Simulation summary

* ordered Ga₀.₆₂₅Al₀.₃₇₅Sb (#8): HSE calculated max. energy gap near E_F 1.050 eV, calculated HOMO-LUMO gap 1.050 eV
* CdNiC2O6 (R-3), Li substituting for Ni, 1 in 7: GAM calculated max. energy gap near E_F 1.395 eV, calculated HOMO-LUMO gap 0.000 eV
* InGa2Al3Sb6 (Pm): r²SCANh calculated max. energy gap near E_F 1.496 eV, calculated HOMO-LUMO gap 1.496 eV
* lanthanum yttrium oxide (LaYO₃) (#148), Sr_Y, on 1 of 6 sublattice sites: GGA-PBEsol calculated max. energy gap near E_F 3.887 eV, calculated HOMO-LUMO gap 0.000 eV
* AlInSe₆Zn₃ (#146), neutral V_Se (next to 1 Al, 1 In and 1 Zn), 33-atom supercell: HSE calculated max. energy gap near E_F 2.205 eV, calculated HOMO-LUMO gap 2.205 eV
* O₈PVY₂ (#119), Ge_P, on 1 of 4 sublattice sites: HSE calculated max. energy gap near E_F 4.139 eV, calculated HOMO-LUMO gap 0.591 eV, net spin magnetisation per cell 1 μB, maximum local spin moment 0.203 μB
* HfO2 (P42/nmc), Bi substituting for Hf, 1 in 16: DSH calculated max. energy gap near E_F 3.648 eV, calculated HOMO-LUMO gap 2.037 eV, net spin magnetisation per cell 1 μB, maximum local spin moment 0.171 μB; vs observed: HfO2 (phase not stated): band gap 6.0 eV (gate dielectric)
* H₆RuYb₂ (#225): DD-PBE0 (remark: 4f levels left out) calculated max. energy gap near E_F 4.315 eV, calculated HOMO-LUMO gap 4.315 eV
* Rb2CoI4 (P21/m), neutral I interstitial, 28-atom cell: CAM-B3LYP calculated max. energy gap near E_F 3.769 eV, calculated HOMO-LUMO gap 3.769 eV, net spin magnetisation per cell 11 μB, maximum local spin moment 2.572 μB
* TiO2-II (Pbcn), Ba substituting for Ti, 1 in 16: HSE calculated max. energy gap near E_F 3.618 eV, calculated HOMO-LUMO gap 3.618 eV; vs observed: TiO2 (Pbcn): band gap 3.18 eV (powder, nanostructure, valence-loss EELS and UV-VIS diffuse reflectance)
* As₂K₂Si (#72), Sn_Si, on 1 of 10 sublattice sites: r²SCAN calculated max. energy gap near E_F 1.261 eV, calculated HOMO-LUMO gap 1.261 eV
* ordered Ga₀.₁₂₅Al₀.₈₇₅P₀.₅As₀.₅ (#1), neutral V_P (site 1 of 4), 32-atom supercell: HSE calculated max. energy gap near E_F 0.839 eV, calculated HOMO-LUMO gap 0.000 eV